Computed values

We ran DFT (LDA) on a nanosheet of 1T-platinum(IV) selenide (1-layer-thick film) and found that its electron affinity (EA) is 4.6 eV.
When a rhombohedral ordered In0.5Ga0.5N(11-20) slab [R-3m, rhombohedral] (slab thickness = 6.3 Å) is calculated with DFT-r2SCAN, the mean nearest-neighbor separation is 2.009 Å, the geometric slab thickness excluding atomic radii is 5.074 Å and the shortest interatomic distance is 1.921 Å.
When a monoclinic TiGeSi(001) slab [C2/c, monoclinic] (slab thickness = 8.7 Å) is calculated with RPBE, the calculated energy band gap is 0.0 eV.
When orthorhombic NiPdSi2 [Pmn21, orthorhombic] is calculated with DFT-PBEsol, the atomic volume is 13 A^3/atom.
When a monoclinic NaAgH2F4(010) slab [C2/m, monoclinic] (slab thickness = 3.5 Å) is calculated with HSEsol, the valence band maximum below the vacuum level is 7.5 eV.
We ran DFT (LDA) on a neutral vacancy on the H sublattice in fluorite-type niobium dihydride [Fm-3m, cubic] (24-atom simulation cell, Nb-rich chemical potentials) (remark: doubtful: it includes the strain energy of another functional's geometry) and found that its defect formation enthalpy ΔH_f is 0.2 eV.
When TaNbAsP [Imm2] is calculated with PW91, the D(E) averaged from about 0.2 eV below to about 0.2 eV above E_F is 0.151 states/eV per atom and the average band velocity magnitude at E_F is 3.308 10⁵ m/s.
Measurements on Ag (P63/mmc) find a volume of 17.81 Å³/atom (diffraction). When hcp Ag [P63/mmc] is calculated with PET-MAD-S 1.6 (machine-learned potential), the atomic volume is 17 A^3/atom.
We ran DFT-PBEsol on monoclinic PtNi5 [C2/m, monoclinic] and found that its cell length a is 12.93 Å, its lattice constant b is 2.567 Å, its c is 4.322 Å, its density ρ is 11.95 g/cc, its mean nearest-neighbor separation is 2.454 Å and its lattice parameter β (conventional cell) is 108.8 degrees.
As measured, FeCoNi (Fm-3m) has a Poisson's ratio of 0.35 (polycrystal). When FeCoNi [I4mm] is calculated with DFT-PBE, the elastic stiffness c11 is 303.0 GPa, the elastic stiffness c12 is 116.3 GPa, the elastic stiffness c13 is 140.9 GPa, the elastic stiffness c33 is 253.3 GPa, the elastic stiffness c44 is 90.71 GPa and the ν_H is 0.351.
We ran DFT-PBE on a neutral Li vacancy in LiAg2Al [Fm-3m] (32-atom cell, from the pure elements) and found that its defect formation enthalpy ΔH_f is 1.3 eV.
When a neutral native Se interstitial in trigonal ordered ZrSe0.5Te1.5 [P3m1, trigonal] (24-atom supercell, referenced to the pure elements) is calculated with DFT-r2SCAN (remark: doubtful: it includes the strain energy of another functional's geometry), the defect formation enthalpy ΔH_f is 1.2 eV.